Task: estimate the HSE06@PBE result for a (11-20)-oriented surface of trigonal MgSiN<sub>2</sub> (space group P3m1) (9.3 Å slab).
Answer: computed E<sub>g</sub> (direct) 3.052 eV
As measured, MgSiN2 (Pna21) has a smallest direct gap of 6.35 eV (film, optical transmittance).

Q: What does WC give for a neutral vacant tin site (VSn) in orthorhombic ordered Sn<sub>0.5</sub>Si<sub>0.5</sub>O<sub>2</sub> (space group Cmmm) (simulation box of 24 atoms) (remark: doubtful: the moment doesn't fit the electron count, so bands are partly filled on this k-mesh)?
A: The total spin magnetic moment of the cell is 1.52 μB and the highest spin magnetic moment among all atomic sites is 0.232 μB.

Task: estimate the CHGNet 0.3.0 (machine-learned potential) result for a (100)-oriented surface of tetragonal ordered Sn<sub>0.5</sub>Ge<sub>0.5</sub>O<sub>2</sub> (space group P-42<sub>1</sub>m) (6.9 Å slab).
Answer: surface energy γ 0.75 J m-2

Task: estimate the PBE result for the (110) surface of rock-salt MnO (space group Fm-3m) (4.7 Å film) (remark: not the ground state).
Answer: computed band gap E<sub>g</sub> 0.00 eV
As measured, bulk MnO (Fm-3m) has a band gap of 3.7 eV.

Task: estimate the PBEsol result for the (11-20) surface of In2CS (space group R3m) (7.6 Å film).
Answer: electron affinity (EA) 4.38 eV

Task: estimate the LDA result for antimony at the palladium position (SbPd) in tetragonal K<sub>2</sub>PdCl<sub>4</sub> (space group P4/mmm) (1 of 4 replaced).
Answer: total spin magnetic moment of the cell 0.992 μB and highest spin magnetic moment among all atomic sites 0.626 μB

Task: estimate the rev-vdW-DF2 result for a sheet of rhombohedral CrCl3 (space group R-3) (2 layers).
Answer: cleaving energy 0.23 J m-2

Q: What does PBE give for a (110) surface slab of InAs (approximately 9 Å thick, with N on the outermost As sites) (remark: doubtful: the gap is so narrow that the bands may be crossed or inverted)?
A: The computed E<sub>g</sub> (direct) is 0.137 eV.

Task: estimate the LDA result for gold at the manganese position (AuMn) in ilmenite-type MnGeO<sub>3</sub> (space group R-3) (1 of 8 replaced).
Answer: total spin magnetic moment of the cell 4.093 μB and highest spin magnetic moment among all atomic sites 4.242 μB

Q: What does r²SCAN give for a (010)-oriented surface of orthorhombic Pb<sub>4</sub>SnS<sub>5</sub> (space group Immm) (11.6 Å slab)?
A: The electron affinity (EA) is 2.93 eV.

Q: What does vdW-DF-C09 give for monoclinic In<sub>3</sub>As<sub>2</sub>Sb (space group Cm)?
A: The E<sub>form</sub> is -0.13 eV atom⁻¹.

Q: What does PBE+D4 give for a neutral Li interstitial in trigonal Se (space group P3221) (27-atom cell, from the pure elements)?
A: The ΔE<sub>f</sub> is -0.43 eV.

Task: estimate the r2SCAN+D4 result for trigonal CdMgZn<sub>4</sub>Se<sub>6</sub> (space group P3m1).
Answer: m<sub>e</sub>* 0.14 m_0

Task: estimate the PBEsol result for a neutral vacant calcium site (VCa) in hexagonal CaCuP (space group P6<sub>3</sub>/mmc) (simulation box of 24 atoms).
Answer: density of states N(E) averaged over approximately E<sub>F</sub> ± 0.4 eV 0.222 states/eV per atom

Task: estimate the BLYP result for a neutral lithium-on-niobium antisite defect (LiNb) in orthorhombic LiGeNbO<sub>5</sub> (space group Pnma) (vs. pure elements, 32 atoms/cell) (remark: doubtful: it includes the strain energy of another functional's geometry).
Answer: ΔE<sub>f</sub> 11.40 eV

Q: What does PBE+D3(BJ) give for an isolated sheet of monoclinic GaNbS<sub>2</sub>Se<sub>2</sub> (space group Pm) (1 layer thick)?
A: The workfunction is 5.50 eV.

Task: estimate the MACE-MPA-0+D3(BJ) (machine-learned potential) result for a neutral sulfur-on-antimony antisite defect (SSb) (next to 2 S and 4 Te) in triclinic ordered Sb<sub>2</sub>S<sub>1.5</sub>Te<sub>1.5</sub> (space group P1) (vs. pure elements, 40 atoms/cell).
Answer: ΔE<sub>f</sub> 0.93 eV

Q: What does PBEsol give for chlorine at the sulfur position (ClS) (site 3 of 5) in trigonal ordered CdS<sub>0.625</sub>Se<sub>0.375</sub> (space group P3m1) (1 of 15 replaced)?
A: The substitutional energy is 0.40 eV.

Q: What does HSE06 give for a (10-11)-oriented surface of trigonal TiO<sub>2</sub> (space group P3<sub>1</sub>21) (3.9 Å slab)?
A: The computed band gap E<sub>g</sub> is 4.28 eV.
Experimentally, bulk TiO2 (anatase, I41/amd) has a band gap of 3.15 eV.

Q: What does r²SCAN give for a neutral vacant aluminum site (VAl) (site 4 of 4) in monoclinic ordered In<sub>0.25</sub>Ga<sub>0.25</sub>Al<sub>0.5</sub>N (space group Cm) (simulation box of 32 atoms)?
A: The computed E<sub>LUMO</sub> − E<sub>HOMO</sub> is 0.082 eV.

Task: estimate the PBE+D3 result for an isolated sheet of monoclinic ordered In<sub>0.375</sub>Ga<sub>0.625</sub>Se (space group Cm) (N = 2 layers) (remark: doubtful).
Answer: electron affinity (EA) 4.13 eV

Q: What does SevenNet-l3i5 (machine-learned potential) give for aluminum at the cobalt position (AlCo) (next to 4 Co, 4 Ni and 4 Pt) in tetragonal FeCo<sub>3</sub>PtNi<sub>3</sub> (space group P-4m2) (1 of 12 replaced)?
A: The substitutional energy is -1.57 eV.

Q: What does rVV10 give for monoclinic ordered Sn<sub>0.75</sub>Si<sub>0.25</sub>O<sub>2</sub> (space group P2/m) (remark: doubtful: it includes the strain energy of another functional's geometry)?
A: The E<sub>form</sub> is -1.98 eV atom⁻¹.

Q: What does PBE give for a (010)-oriented surface of monoclinic ordered Hf<sub>0.5</sub>Ti<sub>0.5</sub>MoC<sub>2</sub> (space group C2/m) (4.7 Å slab)?
A: The surface energy γ is 2.95 J m-2.